When a V_Si⁰ center in a sheet of AlPSiS (48-atom cell, chemical potentials of the pure elements) is calculated with PET-OMat-S (machine-learned potential), the formation energy is 1.38 eV.
When B-Nb2O5 in C2/c is calculated with r²SCAN, the lattice constant a is 12.79 Å, the lattice constant b is 4.893 Å and the lattice constant c is 5.578 Å. When it is measured, a = 12.73 Å (crystal structure determination, on the paper's own axes).
We ran HSE on a C_i⁰ center in PtNi5Al6 in #65 (supercell of 36 atoms) and found that its density of states within about 0.4 eV of the Fermi level is 0.260 states/eV per atom.
When a (001) slab of TiMnSb in #62 (thickness t = 11.7 Å) is calculated with r²SCAN (remark: doubtful), the surface energy is 1.43 J/m².
We ran GGA-PBEsol on CrMoCN in #164 and found that its formation energy is -0.37 eV per atom.
We ran r²SCAN on a (11-20) slab of ScAuIn in #187 (thickness t = 4.7 Å) (remark: doubtful) and found that its density of states within about 0.2 eV of the Fermi level is 1.209 states/eV per atom.
We ran r²SCAN on a (010) slab of Ga2SeTe2 in #9 (thickness t = 10.5 Å) and found that its electron affinity is 4.30 eV.
When a V_Ba⁰ center (site 1 of 2) in Ba3Ti2MoO9 in #164 (supercell of 30 atoms) is calculated with r2SCAN+rVV10, the density of states within about 0.4 eV of the Fermi level is 0.242 states/eV per atom.
When a (100) slab of BaMg2Ga6 in #71 (thickness t = 8.6 Å) is calculated with GGA-PBEsol, the theoretical band gap is 0.00 eV.
We ran HSE on a (010) slab of ordered AlAs0.6Sb0.4 in #8 (thickness t = 4.2 Å) and found that its surface energy is 0.56 J/m².
We ran rigid-ion Morse (force field) on a (001) slab of LiScSi2O6 pyroxene in #15 (thickness t = 10.1 Å) and found that its surface energy is 1.77 J/m².
When a (10-10) slab of MnCoGe in #194 (thickness t = 10.4 Å) is calculated with r²SCAN (remark: doubtful), the surface energy is 1.78 J/m².
We ran PET-OMAD-S (machine-learned potential) on a (110) slab of Ca2MgAu in #123 (thickness t = 5.1 Å) and found that its surface energy is 0.54 J/m².
When a Co_Zr center in AlB2-type ZrB2 (1/8 substitution) is calculated with r²SCAN, the substitution energy is 4.57 eV.
We ran GGA-PBEsol on a V_Se⁰ center (next to 4 Mg) in BaMg2MnSe4 in #11 (supercell of 32 atoms) and found that its net spin moment of the cell is 0.003 μB and its largest spin moment on one atom is 3.851 μB.
We ran GGA-PBEsol on C substituting for O (next to 5 Hf and 1 Zr) in Hf3ZrO in P1 (1 in 6) and found that its substitution energy is 3.70 eV.
When a Cu_Au center (site 2 of 2) in Au in #12 (1/27 substitution) is calculated with r²SCAN, the lattice constant a is 4.990 Å, the lattice constant b is 2.884 Å, the lattice constant c is 7.437 Å, the mean distance from the doped site to its 12 nearest neighbours is 2.860 Å and the change in volume per atom is -1.110 %.
When a Ga_Zn center (site 1 of 5) in FeZn13 in #12 (dopant: Ga, 7.69%) is calculated with BEEF-vdW, the density of states within about 0.4 eV of the Fermi level is 0.275 states/eV per atom.
When a neutral H interstitial in BaMnAs2O8 in C2/m (36-atom cell, from the pure elements) is calculated with r2SCAN+rVV10 (remark: not the ground state; doubtful: it includes the strain energy of another functional's geometry), the formation energy is -0.40 eV.
When HfV6Ge6 in #191 is calculated with PET-MAD-S 1.6 (machine-learned potential), the shear modulus (Hill average) is 107.8 GPa, the Young's modulus (Hill average) is 261.4 GPa, the elastic constant C11 is 319.9 GPa, the elastic constant C12 is 112.6 GPa, the elastic constant C13 is 63.41 GPa and the elastic constant C33 is 262.9 GPa.
We ran SevenNet-0 (machine-learned potential) on a V_Sc⁰ center (site 1 of 2) in ordered Sc0.8In0.2N in #166 (30-atom cell, chemical potentials of the pure elements) and found that its formation energy is 7.20 eV.
We ran GGA-PBEsol on MgTaIrZn in F-43m and found that its longitudinal speed of sound in a polycrystal is 4.572 km/s, its transverse speed of sound in a polycrystal is 2.239 km/s and its elastic Debye temperature is 301.3 K.
When a (001) slab of VW2Si6 in #21 (thickness t = 12.9 Å) is calculated with HSE, the theoretical band gap is 0.00 eV.
We ran r2SCAN+D3(BJ)-ATM on a (010) slab of In2GaP2As in #8 (thickness t = 6.1 Å) and found that its surface energy is 0.84 J/m².
We ran WC on a Pt_Al center in purple plague (AuAl2) in #225 (1/16 substitution) and found that its density of states within about 0.4 eV of the Fermi level is 0.342 states/eV per atom.
We ran r2SCAN+D3(BJ)-ATM on a Bi_Si center in La3CuSiS7 in #173 (1/4 substitution) and found that its net spin moment of the cell is 1 μB and its largest spin moment on one atom is 0.195 μB.
When an Al_Zn center (6-fold site) in SrZn2 in #194 (1/24 substitution) is calculated with r²SCAN, the lattice constant a is 5.884 Å, the lattice constant c is 8.920 Å, the mean distance from the doped site to its 6 nearest neighbours is 2.748 Å and the change in volume per atom is 0.224 %.
We ran LDA on a (100) film of Mo2CoB2 (about 11 Å thick, with Rh for the outermost Co) and found that its density of states within about 0.2 eV of the Fermi level is 0.712 states/eV per atom.
We ran r²SCAN on the (010) surface of CdAs2 in P21/c (8.0 Å film) and found that its ionization potential is 4.72 eV.
We ran HSE on a neutral V vacancy in VNiP in P-62m (27-atom cell, from the pure elements) (remark: doubtful: it includes the strain energy of another functional's geometry) and found that its formation energy is 1.31 eV.
We ran PET-OMat-S (machine-learned potential) on As substituting for Sn (site 2 of 2) in NbPd12Sn3 in P4/mmm (1 in 6) and found that its substitution energy is 1.31 eV.
We ran HSE on a (101) slab of CuSO4 in #112 (thickness t = 3.9 Å) and found that its ionization potential is 8.82 eV.